First-principles data

[r²SCAN] orthorhombic LaNi2Al5 (Immm): shear modulus = 67 GPa, Young's modulus = 165 GPa
[r²SCAN] triclinic MnAl3 (P-1), (120) facet: work function = 4.05 eV
[G0W0 with the Bethe-Salpeter equation (from r2SCAN)] KSnS3 (P-1) (remark: estimated for the indirect exciton, with the direct one at 2.38 eV): calculated optical gap by G0W0 and the Bethe-Salpeter equation = 2.23 eV
[r²SCAN] hexagonal Cu2Si (P-62m): density = 7.13 g/cm³, energy above competing phases = 96 meV/atom, cohesive energy = 4.12 eV/atom, states at Fermi level = 0.22 per eV per atom
[HSE06] monoclinic NaSbI4 (C2/m): calculated band gap = 2.02 eV
[PBEsol+DMFT at 600 K with a fixed double counting, paramagnetic] orthorhombic Sc2Ni3Ge5 (Cmc2_1): paramagnet's gap by DMFT = 0.0 eV, mass enhancement by DMFT = 1.09, electronic heat capacity coefficient γ by DMFT, per formula unit = 10.8 mJ/(mol K²), largest instantaneous local moment along one axis by DMFT = 1.00 μB, paramagnet's largest lasting local moment along one axis by DMFT = 0.05 μB
[HSE06] monoclinic Ag2SiS3 (P2_1/c): calculated least direct gap = 2.71 eV, calculated band gap with spin-orbit coupling = 2.51 eV
[AFQMC on cohesion (against r2SCAN)] tetragonal BaAgTeF (P4/nmm): correction by AFQMC to the cohesive energy = -0.05 eV per atom
[r²SCAN] tetragonal SrIr4B4 (P4_2/n): calculated band gap = 0.00 eV
[r²SCAN] tetragonal RhZn4 (I4/m): mass that the first step gives off as Zn = 17.9 %
[r2SCAN+rVV10] trigonal NaMn3S6 (P-3m1): largest atomic moment = 3.41 μB, magnetisation = 0.65 T, size of the spin polarisation at Fermi level = 100 %, lead of parallel spins over the best other order = 6 meV per magnetic atom
[PBEsol+DMFT at 600 K with a fixed double counting] orthorhombic CrRh5 (Cmmm): magnetic ions' share of the states at the poorer edge of the gap by DMFT, taken as 0 if there is no gap or a wide band sets it = 0.00 %, mean lasting moment of the Cr atoms by DMFT = 1.43 μB
[r²SCAN] orthorhombic Ag4Bi2O5 (Pnna): energy of formation = -0.67 eV per atom
[r²SCAN] orthorhombic MoFeSi (Pnma), (112) facet: surface energy = 2.20 J/m²
[r2SCAN+rVV10] vacancy-ordered double perovskite potassium hexachlorostannate (Fm-3m): density = 2.82 g/cm³, energy above competing phases = 6 meV/atom, cohesive energy = 3.25 eV/atom [experimental value: density 2.71 g/cm³ (cubic)]
[r2SCAN with independent particles and HSE06's gap, where absorption reaches 1 per μm] trigonal Sr2TeF2 (P-3m1), gap: HSE06, wavelength: 589, thickness: 500 (remark: 1.12 eV above the gap): photon energy at which absorption reaches 1 per μm = 3.73 eV
[r²SCAN] GdGaO3 (Pnma), (121) surface: surface energy = 1.37 J/m²
[HSE06] rocksalt lead selenide (Fm-3m): calculated band gap = 0.72 eV [experimental value: band gap 0.26 eV (295 K, optical absorption edge)]
[r²SCAN] tetragonal Ti4CrC4 (I4/m): largest atomic moment = 2.27 μB, magnetisation = 0.00 T, size of the spin polarisation at Fermi level = 0.00 %, lead of parallel spins over the best other order = -31 meV per magnetic atom
[diffusion Monte Carlo on cohesion (with LDA's fixed nodes)] Ba2Sb2O7 (Imma): cohesive energy by diffusion Monte Carlo = 4.96 eV per atom
[r2SCANh] orthorhombic SrV2O5 (Pmmn): band gap by r2SCANh = 2.50 eV, excess of the least direct gap over the band gap by r2SCANh = 0.04 eV
[r²SCAN] Th2IrAu (R-3m): volume = 26.8 Å³ per atom
[r2SCAN+DMFT at 600 K with a fixed double counting, paramagnetic] Ni6AlSn (P4/mmm): paramagnet's gap by DMFT = 0.0 eV, paramagnet's largest lasting local moment along one axis by DMFT = 0.20 μB
[AFQMC on cohesion (with the RPA's size correction)] monoclinic BaAs2P (C2/m): cohesive energy by AFQMC = 3.58 eV per atom, share of the cohesive energy that comes from correlation = 54.7 %
[r²SCAN] hexagonal Ni3Si (trinickel silicide) (P6_3/mmc), (0001) facet, NM calculation: surface energy = 2.00 J/m²
[r²SCAN] orthorhombic Y2Co2SiC (Immm): largest atomic moment = 0.82 μB, magnetisation = 0.00 T, size of the spin polarisation at Fermi level = 0.00 %, lead of parallel spins over the best other order = -34 meV per magnetic atom
[GW (G₀W₀@r2SCAN)] MgAgAs-type ScAuSn, start: r²SCAN: calculated band gap = 0.30 eV
[HSE06] cubic AgTe2 (Pa-3): calculated band gap = 0.00 eV
[HSE06] LaBi2O4Cl (P21/c): calculated least direct gap = 3.46 eV, calculated band gap with spin-orbit coupling = 3.22 eV [experimental value: band gap 2.79 eV (powder, optical absorption edge)]
[r2SCAN+U] monoclinic WSi2O6 (C2/c): volume = 12.3 Å³ per atom
[r²SCAN] hexagonal KNiH3 (P6_3/mmc): net moment = 0.00 μB per atom
[r²SCAN] D024 ZrPt3 (P63/mmc): energy of formation = -1.12 eV per atom [experimental value: formation enthalpy -552 kJ/mol, or -1.43 eV/atom (298 K)]